DD-r2SCANH with spin-orbit coupling gives CsLi$_3$Cl$_4$ [I$\bar{4}$m2] a calculated band gap of 9.09 eV.

DFT-r2SCAN gives ScMnP [P63mc] a calculated band gap of 0.00 eV.

DFT-r2SCAN gives MgNi$_4$B [P6/mmm] a calculated band gap of 0.00 eV.

DFT-HSE06 predicts that RbMn$_2$AlO$_6$ [C2/m] has a calculated band gap of 4.16 eV.

PBE0 predicts that sodium aluminum tetrafluoride (NaAlF$_4$) [Cmcm] has a calculated band gap of 9.89 eV.

HSE06 with spin-orbit coupling predicts that NaBaBi [P$\bar{6}$2m] has a calculated band gap of 0.45 eV.

DFT-HSE06 gives CsGaS2-mC16 [C2/c] a calculated band gap of 4.42 eV.

DFT-PBE predicts that LiNiCrF$_6$ [P4$_2$nm] has a calculated band gap of 1.16 eV.

DFT-HSE06 predicts that AgMgAlF$_6$ [Pmma] has a calculated band gap of 5.04 eV.

In experiments on NaSbS2 (C2/c), the optical gap is 1.73 eV (at room temperature, by diffuse reflectance, on a powder). DFT-HSE06 predicts that sodium metathioantimonite (NaSbS$_2$) [C2] has a calculated band gap of 1.88 eV.

DFT-HSE06 gives Na2Pb2Se3 [C2/c] a calculated band gap of 1.79 eV.

DFT-HSE06 predicts that Li$_2$Sr$_2$W$_3$O$_{12}$ [R32] has a calculated band gap of 6.26 eV.

DFT-HSE06 gives NaYBeS$_3$ [Cmcm] a calculated band gap of 3.47 eV.

DFT-HSE06 gives Rb$_4$CO$_2$(C$_2$O$_4$)$_2$ [P2/m] a calculated band gap of 4.60 eV.

DFT-r2SCAN predicts that Co3Pt4In [P4/mmm] has a calculated band gap of 0.00 eV.

r2SCANh gives lithium aluminum disulfide (LiAlS$_2$) [R$\bar{3}$m] a calculated band gap of 3.66 eV.

r2SCAN+U predicts that K2CrCl4F [P4/mmm] has a calculated band gap of 2.99 eV.

DFT-HSE06 gives LuTeCl [P3m1] a calculated band gap of 2.32 eV.

In experiments on NaVO3 (C2/c), the band gap is 3.1 eV (powder, 295 K, diffuse reflectance). r2SCAN+rVV10 gives alpha-sodium trioxovanadate(V) a calculated band gap of 3.58 eV.

DFT-PBE gives Cs3GaICl5 [F-43m] a calculated band gap of 3.23 eV.

When BaAg2GeS4 (I-42m) is measured, the optical gap is 2.02 eV (at room temperature, by diffuse reflectance, on a polycrystalline sample). DFT-HSE06 gives BaAg$_2$GeS$_4$ [I$\bar{4}$2m] a calculated band gap of 1.66 eV.

DFT-r2SCAN gives BaCrAsF [P4/nmm] a calculated band gap of 0.00 eV.

DFT-HSE06 gives Cs2ZrF6 [P-3m1] a calculated band gap of 9.27 eV.

rev-vdW-DF2 predicts that Ta$_2$Te$_3$ [C2/m] has a calculated band gap of 0.00 eV.

DFT-HSE06 predicts that Tl2O [P42/nmc] has a calculated band gap of 0.71 eV.

DFT-HSE06 gives W3Te2Br2 [R3] a calculated band gap of 1.97 eV.

DFT-r2SCAN gives Mg4(CN2)N2 [P2/m] a calculated band gap of 0.10 eV.

DFT-r2SCAN gives Pd$_2$GaSi [P6$_3$/mmc] a calculated band gap of 0.00 eV.

DFT-PBE predicts that hafnium(IV) fluoride (HfF$_4$) [Pnma] has a calculated band gap of 6.00 eV.

DFT-r2SCAN predicts that Li4Fe5(PO4)6 [P-1] has a calculated band gap of 0.46 eV.

DFT-HSE06 gives KPtP [P213] a calculated band gap of 0.00 eV.

DFT-r2SCAN gives Nb2V4ZnAl [Pmmm] a calculated band gap of 0.00 eV.